First-principles data

Q: What does DFT (PBE) give for SnTiSr₂O₆ (I4/m) (in the Sr₂HfSnO₆ lattice) (remark: without LO-TO splitting)?
A: The highest-frequency Γ mode without LO–TO splitting is 684 cm⁻¹.

Task: estimate the TPSS result for CuAu-I-type Ga₂AsSb (remark: without LO-TO splitting).
Answer: highest-frequency Γ mode without LO–TO splitting 224 cm⁻¹

Task: estimate the PET-OMAD-S (machine-learned potential) result for Nb₂TiCN₂ (P3m1) (remark: without LO-TO splitting).
Answer: highest-frequency Γ mode without LO–TO splitting 671 cm⁻¹

Q: What does EAM (force field) give for hexagonal close-packed Ru ((0001) plane strained biaxially by +2.25%) (remark: without LO-TO splitting)?
A: The highest-frequency Γ mode without LO–TO splitting is 340 cm⁻¹.

Q: What does Stillinger-Weber (force field) give for zinc-blende CdSe (F4̄3m) (pressure: 2 GPa) (remark: without LO-TO splitting)?
A: The highest-frequency Γ mode without LO–TO splitting is 268 cm⁻¹.
Experiment gives CdSe (zincblende, F-43m) at ambient pressure a zone-centre TO phonon of 169 cm⁻¹ (300 K).

Task: estimate the CHGNet 0.3.0 (machine-learned potential) result for Mg₇Li (P6̄m2) (remark: without LO-TO splitting).
Answer: highest-frequency Γ mode without LO–TO splitting 210 cm⁻¹

Task: estimate the SevenNet-l3i5 (machine-learned potential) result for SrCdO2 (R-3m) (remark: without LO-TO splitting).
Answer: highest-frequency Γ mode without LO–TO splitting 411 cm⁻¹

Task: estimate the DFT (PBEsol) result for calcite-type AlBO₃ (remark: without LO-TO splitting).
Answer: highest-frequency Γ mode without LO–TO splitting 1250 cm⁻¹

Q: What does PET-MAD-S 1.6 (machine-learned potential) give for Cu₄ClI₃ (Cm) (remark: without LO-TO splitting)?
A: The highest-frequency Γ mode without LO–TO splitting is 207 cm⁻¹.

Task: estimate the SCAN result for NaRbSe (F4̄3m) (remark: without LO-TO splitting).
Answer: highest-frequency Γ mode without LO–TO splitting 122 cm⁻¹

Q: What does r2SCAN meta-GGA give for SrAl4 (I4/mmm) (remark: without LO-TO splitting)?
A: The highest-frequency Γ mode without LO–TO splitting is 370 cm⁻¹.

Task: estimate the DFT (PBE) result for CuO (P6₃mc) (remark: without LO-TO splitting).
Answer: highest-frequency Γ mode without LO–TO splitting 478 cm⁻¹
In experiments on CuO (monoclinic tenorite, C2/c), the highest zone-centre phonon is 633.5 cm⁻¹ (powder, in situ Raman).

Task: estimate the PET-OMat-S (machine-learned potential) result for InAlB2N4 (P3m1) (remark: without LO-TO splitting).
Answer: highest-frequency Γ mode without LO–TO splitting 1231 cm⁻¹

Task: estimate the PET-OMAD-S (machine-learned potential) result for Al₃Ga₂BP₆ (P3m1) (remark: without LO-TO splitting).
Answer: highest-frequency Γ mode without LO–TO splitting 680 cm⁻¹

Task: estimate the DFT (PBE) result for GaYO₃ (R3c) (remark: without LO-TO splitting).
Answer: highest-frequency Γ mode without LO–TO splitting 629 cm⁻¹

Task: estimate the SevenNet-0 (machine-learned potential) result for WCePb₂S₆ (P4/mmm) (remark: without LO-TO splitting).
Answer: highest-frequency Γ mode without LO–TO splitting 402 cm⁻¹